First-principles data

r2SCAN run on Ga1 Ge2 Na5 (space group Ibam) finished: crystal density = 3.11 g/cm^3, formation energy with respect to competing phases = 96 meV/atom, crystal binding energy relative to isolated atoms = 2.10 eV atom⁻¹, total DOS at the Fermi energy = 0.11 per eV per atom
r²SCAN+rVV10 run on AgAlO2 (silver aluminum oxide) (space group P63/mmc) finished: K0 = 180 GPa
r2SCAN run on Fe1 Sc1 Si2 (space group Cmce) finished: calculated E_gap = 0.00 eV
r²SCAN+rVV10 run on 1T-GeS2 (space group P-3m1) finished: average volume per atom = 19.8 Å^3/atom; vs measured: GeS2 (I-42d): volume 22.88 Å³/atom (diffraction)
r2SCAN run on rock-salt CaS (space group Fm-3m) finished: crystal density = 2.59 g/cm^3, formation energy with respect to competing phases = -399 meV/atom, crystal binding energy relative to isolated atoms = 4.98 eV atom⁻¹; vs measured: density 2.58 g/cm³ (oldhamite, specific gravity), cohesive energy 4.751 eV per atom (rock salt)
r2SCAN run on Cu3 Nb1 O4 (space group I-42m) finished: average volume per atom = 12.3 Å^3/atom
r2SCAN run on Hf1 Ni2 Si1 (space group P63/mmc) finished: average volume per atom = 13.4 Å^3/atom
r2SCAN run on SmPt2Si2 (space group P4/nmm) finished: ΔHf = -1.19 eV atom⁻¹
PBEsol run on C2 Ti3 Zn1 (space group P63/mmc) finished: K0 = 157 GPa
PBEsol run on Co1 In2 (space group Fm-3m) finished: calculated E_gap = 0.00 eV
r2SCAN run on Ca1 Nb1 O4 (011) (space group P-1) (remark: may be polar) finished: surface energy = 0.88 J m⁻²
r2SCAN run on Li2Sr3Sc2O5S2 (space group I4/mmm), (105) surface finished: surface energy = 0.88 J m⁻²
r²SCAN+rVV10 run on KMgPO4·H2O (space group Pc) finished: average volume per atom = 10.7 Å^3/atom; vs measured: KMgPH2O5 (Pmn21): volume 10.95 Å³/atom (224 K, diffraction)
r2SCAN run on chalcopyrite copper gallium selenide finished: K0 = 70 GPa; vs measured: bulk modulus 71 GPa (chalcopyrite)
HSE06 run on GaTiTaO6 (space group P42nm) finished: calculated minimum vertical gap between the valence and conduction bands = 3.51 eV
rev-vdW-DF2 run on ZrSe3 (zirconium triselenide) (space group P21/m) finished: total magnetic moment per atom = 0.00 Bohr magnetons per atom
r²SCAN+U run on F4 Mn1 Sn1 (010) (space group Cmc21) finished: surface energy = 0.28 J m⁻²
the RPA on formation and cohesion (on r²SCAN's orbitals) run on TaO (tantalum monoxide) (space group Pm-3m) finished: E_coh (RPA) = 7.37 eV atom⁻¹, E_f (RPA) = -2.11 eV atom⁻¹
PBEsol run on LaFeSi (space group P4/nmm) finished: K0 = 68 GPa
r2SCAN run on Mn6 Sn6 Tm1 (10-10) (space group P6/mmm) finished: surface energy = 0.94 J m⁻²
r2SCAN run on AgAu7Al2 (space group I4/mmm), (114) surface finished: electron work function = 4.82 eV
r2SCAN run on LiIrF5 (space group C2/c) finished: average volume per atom = 12.9 Å^3/atom
a learned potential, Reuss's bound at 300 K, on a structure that the potential relaxed and DFT didn't run on orthorhombic CaZrO3 (space group Pnma) finished: Reuss bulk modulus at 300 K from a machine-learning interatomic potential = 161.3 GPa; vs measured: bulk modulus 154 GPa
r2SCAN run on Al2 Ni1 Y1 (space group Cmcm) finished: total magnetic moment per atom = 0.00 Bohr magnetons per atom